Within r2SCAN+U shifted to the HSE06 gap, Cs₄Ni₃F₁₀ (Cmce) is found to have a real part of the refractive index for E ∥ a at 589 nm of 1.55, a b-axis refractive index at 589 nm of 1.56 and a refractive index n_c at 589 nm of 1.55. Within r2SCAN+rVV10 shifted to the HSE06 gap, C₁₅H₆BrF₄N (P-1) is found to have a RI at 589 nm (vibration direction 40° from b) of 1.53, a refractive index for 589 nm light polarised at an angle of 35° to the a-axis of 1.91 and an index of refraction at 589 nm for light polarized 44° from the c-axis of 2.90. CaAt2 (P-3m1) was studied in r2SCAN shifted to the HSE06 gap + SOC, where its refractive index at 589 nm (E ⊥ c) equals 2.29 and its refractive index n_c at 589 nm equals 2.25. RaHgO₂ (R-3m) was studied in r2SCAN+rVV10 shifted to the HSE06 gap, where its refractive index at 589 nm (E ⊥ c) equals 1.83 and its refractive index n_c at 589 nm equals 2.13. Within r2SCAN+rVV10 shifted to the HSE06 gap, Ba2In5P5 (Pnma) is found to have a real part of the refractive index for E ∥ a at 589 nm of 4.37, a b-axis refractive index at 589 nm of 3.90 and a refractive index n_c at 589 nm of 3.95. C18H22N4O4 (P-1) was studied in r2SCAN+rVV10 shifted to the HSE06 gap, where its RI at 589 nm (vibration direction 47° from b) equals 1.51, its refractive index for 589 nm light polarised at an angle of 36° to the a-axis equals 1.82 and its RI at 589 nm (vibration direction 45° from b) equals 1.99. RbHg(OCN)₃ (Pnma) was studied in r2SCAN shifted to the HSE06 gap, where its real part of the refractive index for E ∥ a at 589 nm equals 1.72, its b-axis refractive index at 589 nm equals 1.51 and its refractive index n_c at 589 nm equals 1.83. Within r2SCAN shifted to the HSE06 gap, CuScTeO6 (P42nm) is found to have a refractive index at 589 nm (E ⊥ c) of 2.99 and a refractive index n_c at 589 nm of 2.84. Within r2SCAN shifted to the HSE06 gap, CaC₂ (Immm) is found to have a real part of the refractive index for E ∥ a at 589 nm of 1.84, a b-axis refractive index at 589 nm of 2.24 and a refractive index n_c at 589 nm of 1.90. When CaC2 (tetragonal, I4/mmm) is measured, the refractive index is 1.75 (at 589 nm, 298 K) and the refractive index is 1.75 (at 589 nm, single value). Within r2SCAN shifted to the HSE06 gap, Gd₃OSF₅ (Pm) is found to have an index of refraction at 589 nm for light polarized 58° from the c-axis of 1.89, a refractive index for 589 nm light polarised at an angle of 29° to the a-axis of 1.90 and a b-axis refractive index at 589 nm of 1.96. barite-type BaSeO₄ was studied in r2SCAN shifted to the HSE06 gap, where its real part of the refractive index for E ∥ a at 589 nm equals 1.77, its b-axis refractive index at 589 nm equals 1.74 and its refractive index n_c at 589 nm equals 1.75. Within r2SCAN+rVV10 shifted to the HSE06 gap, SrCaPbCl₆ (P4₂nm) is found to have a refractive index at 589 nm (E ⊥ c) of 1.78 and a refractive index n_c at 589 nm of 1.82. alpha-cristobalite GeO₂ (P4₁2₁2) was studied in r2SCAN shifted to the HSE06 gap, where its refractive index at 589 nm (E ⊥ c) equals 1.65 and its refractive index n_c at 589 nm equals 1.68. In experiments on GeO2 (P3221), the refractive index is 1.695 (single crystal, at 589 nm, in the basal plane, polarizing microscope). In experiments on GeO2 (quartz type, P3121), the refractive index is 1.724 (single crystal, at 589 nm, along c). SrPt(BO₃)₂ (R-3) was studied in r2SCAN shifted to the HSE06 gap, where its refractive index at 589 nm (E ⊥ c) equals 2.10 and its refractive index n_c at 589 nm equals 1.88. Within r2SCAN shifted to the HSE06 gap, Li₃Ir₂H₉ (P6₃/mmc) is found to have a refractive index at 589 nm (E ⊥ c) of 2.17 and a refractive index n_c at 589 nm of 2.42. Sc₂Te₃ (P-1) was studied in r2SCAN+rVV10 shifted to the HSE06 gap, where its index of refraction at 589 nm almost perpendicular to the ab-plane equals 3.83, its refractive index for 589 nm light polarised at an angle of 49° to the a-axis equals 4.37 and its RI at 589 nm (vibration direction 21° from b) equals 4.42. Ba₃CaP₂Cl₂ (Cm) was studied in r2SCAN+rVV10 shifted to the HSE06 gap, where its RI (589 nm, ⊥ bc plane) equals 2.65, its b-axis refractive index at 589 nm equals 2.76 and its refractive index n_c at 589 nm equals 2.79. C12H13NO6 (P-1) was studied in r2SCAN+rVV10 shifted to the HSE06 gap, where its RI at 589 nm (vibration direction 46° from b) equals 1.50, its refractive index for 589 nm light polarised at an angle of 38° to the a-axis equals 1.83 and its index of refraction at 589 nm for light polarized 43° from the c-axis equals 1.94. Ni(OH)Cl (R3m) was studied in r2SCAN+U+rVV10 shifted to the HSE06 gap, where its refractive index at 589 nm (E ⊥ c) equals 1.90 and its refractive index n_c at 589 nm equals 1.88. Cs₂Ca₂BiSb (P4mm) was studied in r2SCAN shifted to the HSE06 gap + SOC, where its refractive index at 589 nm (E ⊥ c) equals 3.27 and its refractive index n_c at 589 nm equals 3.37. Within r2SCAN+rVV10 shifted to the HSE06 gap, RbLaCdSe₃ (Cmcm) is found to have a real part of the refractive index for E ∥ a at 589 nm of 2.49, a b-axis refractive index at 589 nm of 2.36 and a refractive index n_c at 589 nm of 2.48. Within r2SCAN shifted to the HSE06 gap, beta-Si3N4 (P63/m) is found to have a refractive index at 589 nm (E ⊥ c) of 1.98 and a refractive index n_c at 589 nm of 1.99. As measured, it has a refractive index of 2.05 (β, at 589 nm, in the basal plane) and a refractive index of 2.04 (β, single crystal, at 589 nm, along c, immersion). CsPmCdTe3 (Cmcm) was studied in r2SCAN+rVV10 shifted to the HSE06 gap, where its real part of the refractive index for E ∥ a at 589 nm equals 2.99, its b-axis refractive index at 589 nm equals 2.68 and its refractive index n_c at 589 nm equals 2.91. La(OH)₂I (P2₁/m) was studied in r2SCAN shifted to the HSE06 gap + SOC, where its refractive index at 589 nm nearly normal to the bc plane equals 2.03, its b-axis refractive index at 589 nm equals 2.06 and its index of refraction at 589 nm for light polarized 5° from the c-axis equals 2.10.